TbCo9Si4 (I4/mcm): theory against experiment

Volume
- measured: 12.43 Å³/atom (diffraction)
- calculated, r²SCAN: 12.05 Å³/atom
- calculated, PBE: 12.09 Å³/atom

Lattice constant c
- measured: 11.479 Å (polycrystal, 295 K, powder X-ray diffraction)
- calculated, PBE: 11.43 Å

Lattice constant a
- measured: 7.783 Å (diffraction)
- calculated, PBE: 7.697 Å